First-principles data

Calculations on millerite (NiS) in R3m, No. 160 with MACE-MPA-0 (machine-learned potential) yield a volume of 13.9 Å³/atom. Experiment gives it a volume of 13.96 Å³/atom (diffraction).
Calculations on zinc-blende TiC in F-43m with GFN1-xTB (tight binding) yield a volume of 12.0 Å³/atom. Experiment gives TiC (Fm-3m) a volume of 10.13 Å³/atom (diffraction).
With PBE+U, we obtain for Mn3ZrCa4O12 in Amm2, No. 38 a volume of 11.8 Å³/atom.
With MACE-MPA-0 (machine-learned potential), we obtain for CSiO4 in R-3m (at 8 GPa) a volume of 13.1 Å³/atom.
With PET-MAD-S 1.6 (machine-learned potential), we obtain for ordered Sn0.5Ge0.5O2 in Cmmm, No. 65 (biaxially strained by -0.5% in the (001) plane) a volume of 10.6 Å³/atom.
Calculations on TiLu2LaO6 in P3m1, No. 156 with MACE-MPA-0 (machine-learned potential) yield a volume of 13.0 Å³/atom.
Calculations on η-Fe2C (biaxially strained by +1.5% in the (100) plane) with SevenNet-l3i5 (machine-learned potential) yield a volume of 9.6 Å³/atom.
Calculations on ZnNTe3 in C2/m, No. 12 with LDA yield a volume of 23.5 Å³/atom.
Calculations on Bi4S3Te3 in C2/m (at 3 GPa) with PBE+D3(BJ) yield a volume of 28.3 Å³/atom.
Calculations on LuLaSe3 in C2/m, No. 12 with r²SCAN yield a volume of 28.5 Å³/atom.
With LDA, we obtain for GeSi2O6 in C222, No. 21 a volume of 14.4 Å³/atom.
With SevenNet-l3i5 (machine-learned potential), we obtain for AlRuZrMg in F-43m, No. 216 a volume of 17.3 Å³/atom.
Calculations on Ga2AlSb2As in P3m1 with PBEsol yield a volume of 26.7 Å³/atom.
With LDA, we obtain for TiNbBa2O6 in P4/mmm, No. 123 a volume of 12.8 Å³/atom.
Calculations on cubic ScN with rev-vdW-DF2 yield a volume of 11.4 Å³/atom. Experimentally, it has a volume of 11.46 Å³/atom (diffraction).
With PBEsol, we obtain for AgRb2Sb in Cmcm, No. 63 (biaxially strained by -0.8% in the (100) plane) a volume of 36.1 Å³/atom.
Calculations on Ta2O5 in Pbam, No. 55 with MACE-MPA-0 (machine-learned potential) (remark: doubtful: it relaxed to a cell whose proportions differ from the given one's by over 8%) yield a volume of 17.4 Å³/atom. Experiment gives Ta2O5 (Pmmm) a volume of 12.73 Å³/atom (diffraction).
Calculations on Sn in Pm-3m, No. 221 with vdW-DF-cx yield a volume of 28.9 Å³/atom. When Sn (I41/amd) is measured, the volume is 27.06 Å³/atom (298 K, diffraction).
With PET-OMat-S (machine-learned potential), we obtain for Zr2HfCo6Si6 in C2/m, No. 12 ([100] axis strained uniaxially by -0.75%) a volume of 13.4 Å³/atom.
With PET-MAD-S 1.6+D3(BJ) (machine-learned potential), we obtain for SnGeSSe3 in Pm (+0.8% biaxial strain in the (001) plane) a volume of 23.9 Å³/atom.
With PBE, we obtain for cubic TiCaO3 (under an applied pressure of 16 GPa) a volume of 10.8 Å³/atom. As measured, TiCaO3 (Pnma) at ambient pressure has a volume of 11.18 Å³/atom (diffraction).
Calculations on FeMnBi2O6 in P4/mmm, No. 123 (under an applied pressure of 8 GPa) with PBE yield a volume of 11.1 Å³/atom.
Calculations on PdNa2C2 in P-3m1, No. 164 (biaxially strained by -1% in the (0001) plane) with PET-OMat-S (machine-learned potential) yield a volume of 18.2 Å³/atom.
Calculations on AlCu2Ag in R-3m, No. 166 (under an applied pressure of 8 GPa) with optB88-vdW yield a volume of 13.4 Å³/atom.